51R-SiC (R3m), +3.6% uniaxial strain along [0001]
functional: rSCAN
calculated direct gap Eg,dir: 3.498 eV
experiment: unstrained SiC (3C, F-43m): smallest direct gap = 6.0 eV (298 K)

Ba2Mg4Cu2ZnCd (P4mm)
functional: PET-OMat-S (machine-learned potential)
lowest ω_opt(Γ) (< 0 if imaginary): 27.85 cm⁻¹

Sr2Au3Ag4 (Fmmm), -0.75% uniaxial strain along [001]
functional: r2SCAN meta-GGA
unit cell dimension a: 5.565 angstrom
b-axis lattice constant: 9.750 angstrom
lattice constant c: 14.37 angstrom
crystallographic density Dx: 10.21 g cm⁻³
average nearest-neighbor distance ⟨dNN⟩: 2.875 angstrom
min. Sr–1NN distance: 3.254 angstrom

Hf4Co2Cu (R-3m)
functional: MACE-MPA-0 (machine-learned potential)
K0: 122 GPa

Y4IrSe3 (Cmmm)
functional: optB88-vdW
remark: doubtful: it includes the strain energy of another functional's geometry
heat of formation: -1.70 eV atom⁻¹

ordered MgS0.125Se0.875 (P3m1), biaxially strained by -3% in the (0001) plane
functional: HSE06 hybrid DFT
atomic volume: 24.9 Å³/atom

Pb3CdSeTe3 (Cm), +1% biaxial strain in the (001) plane
functional: r2SCAN meta-GGA
unit cell dimension a: 14.96 angstrom
b-axis lattice constant: 4.486 angstrom
lattice constant c: 7.843 angstrom
crystallographic density Dx: 7.618 g cm⁻³
average nearest-neighbor distance ⟨dNN⟩: 3.018 angstrom
min. Cd–1NN distance: 2.781 angstrom

WCrNi6 (Pmm2), +1% strain applied along the [010] axis
functional: r2SCAN meta-GGA
net magnetization: 0.00 μB/atom

SrRuO3 (I4/mcm), at 4.5 GPa
functional: DFT (PBEsol)
net magnetization: 0.31 μB/atom
experiment: SrRuO3 (GdFeO3-type orthorhombic perovskite, Pnma) at ambient pressure: saturation moment per atom = 0.32 μB (approximate)

Ta3Ni (Pm-3n)
functional: EAM (force field)
GH: 39.03 GPa
Hill-averaged Young's modulus: 107.0 GPa
elastic tensor component C11: 274.8 GPa
elastic tensor component C12: 70.50 GPa
elastic tensor component C44: 17.77 GPa
polycrystalline Poisson's ratio ν (Hill average): 0.371

LaScAl2O6 (P4/mmm), under 9 GPa
functional: r2SCAN meta-GGA
average electron effective mass: 0.79 m_0

Sn3Pb3S2Te4 (Pm)
functional: DFT (PBEsol)
calculated bandgap: 0.00 eV

Cu5Zn4Pb (P4/mmm)
functional: r2SCAN meta-GGA
calculated bandgap: 0.00 eV

Mg2HgZnS4 (Cm), +3% biaxial (010) strain at constant perpendicular cell length
functional: HSE06 hybrid DFT
calculated bandgap: 2.16 eV

IrAsTe (Pca21), -2.25% uniaxial strain along [010], other dimensions held
functional: DFT (PBEsol)
average electron effective mass: 0.61 m_0

MgGa2SiO6 (R3)
functional: r2SCAN meta-GGA
crystallographic density Dx: 5.199 g cm⁻³
average nearest-neighbor distance ⟨dNN⟩: 1.845 angstrom
unit cell dimension a: 4.896 angstrom
lattice constant c: 13.28 angstrom
average distance from the Si site to its 6 nearest neighbors: 1.806 angstrom

MoPt3 (Pmmm)
functional: DFT-LDA
DOS near EF (about ±0.2 eV): 0.738 states/eV per atom
⟨vF⟩: 5.141 10⁵ m/s

CIP (Pmmn)
functional: HSE06+BSE
binding energy Eb of the lowest-energy direct exciton: 2.311 eV
lowest bright exciton energy: 3.187 eV

LaCr2AlO6 (R3)
functional: r2SCAN+rVV10
remark: not the ground state
net magnetization: 0.60 μB/atom

NaNbSe2 (P-6m2)
functional: DFT (PBEsol)
average electron effective mass: 0.48 m_0

CaAuAg3 (I4mm), in the CaAuCd3 lattice
functional: LAK
DOS near EF (about ±0.2 eV): 0.388 states/eV per atom

indium bismuthide (InBi) (P4/nmm), biaxially strained by +2.4% in the (110) plane
functional: DFT (PBEsol)
remark: doubtful: it relaxed to a cell whose proportions differ from the given one's by over 8%
atomic volume: 30.2 Å³/atom
experiment: unstrained InBi (P4/nmm): volume = 29.88 Å³/atom (diffraction)

Ag3NO3Se (R3c)
functional: DFT (PBEsol)
average electron effective mass: 0.53 m_0

In5BNAs5 (Cm)
functional: DFT (PBEsol)
heat of formation: 0.02 eV atom⁻¹